{"compound": "tetragonal Pb2TiSnO6", "space_group": "P4/mmm", "method": "MACE-MPA-0 (machine-learned potential)", "volume per atom [Å³/atom]": 13.2}
{"compound": "CaSrTi2O6", "space_group": "Pmm2", "method": "rigid-ion Morse (force field)", "remark": "doubtful", "volume per atom [Å³/atom]": 11.7}
{"compound": "AlSb", "space_group": "F-43m", "system": "+3% biaxial strain in the (111) plane", "method": "PET-MAD-S 1.6+D3(BJ) (machine-learned potential)", "volume per atom [Å³/atom]": 30.4, "measured": "unstrained AlSb (F-43m): volume 28.86 Å³/atom (diffraction)"}
{"compound": "rhombohedral PdCo3", "space_group": "R-3m", "system": "-2.25% biaxial strain in the (0001) plane", "method": "MEAM (force field)", "volume per atom [Å³/atom]": 11.8}
{"compound": "Mg4CdZnO6", "space_group": "P2/m", "system": "at 4 GPa", "method": "SevenNet-0+D3(BJ) (machine-learned potential)", "volume per atom [Å³/atom]": 9.9}
{"compound": "trigonal GaIn3N4", "space_group": "P3m1", "method": "PBE", "volume per atom [Å³/atom]": 15.0}
{"compound": "monoclinic HfPtSe2Te2", "space_group": "P2/m", "method": "MACE-MPA-0 (machine-learned potential)", "volume per atom [Å³/atom]": 27.7}
{"compound": "GaAlPSb", "space_group": "P2221", "method": "PET-OMAD-S (machine-learned potential)", "volume per atom [Å³/atom]": 24.2}
{"compound": "orthorhombic Ti2NbCN2", "space_group": "Imm2", "method": "PBE", "volume per atom [Å³/atom]": 10.3}
{"compound": "cubic GeSn5N8", "space_group": "F-43m", "method": "PET-OMat-S (machine-learned potential)", "volume per atom [Å³/atom]": 13.1}
{"compound": "trigonal Cd8SSe4Te3", "space_group": "P3m1", "system": "+1% biaxial strain in the (0001) plane", "method": "PET-OMAD-S (machine-learned potential)", "volume per atom [Å³/atom]": 30.2}
{"compound": "KBr", "space_group": "Pm-3m", "method": "optB86b-vdW", "volume per atom [Å³/atom]": 30.7, "measured": "KBr (Fm-3m): volume 35.69 Å³/atom (diffraction)"}
{"compound": "monoclinic PdNi3Si4", "space_group": "Pm", "method": "PBE", "volume per atom [Å³/atom]": 13.0}
{"compound": "orthorhombic Ti3Al5", "space_group": "Pmmm", "method": "EAM (force field)", "volume per atom [Å³/atom]": 16.6}
{"compound": "orthorhombic RhCu5Al6", "space_group": "Pmmm", "method": "PBEsol", "volume per atom [Å³/atom]": 12.9}
{"compound": "GeSi3C4", "space_group": "P3m1", "system": "-1.5% biaxial strain in the (0001) plane", "method": "LDA", "volume per atom [Å³/atom]": 10.3}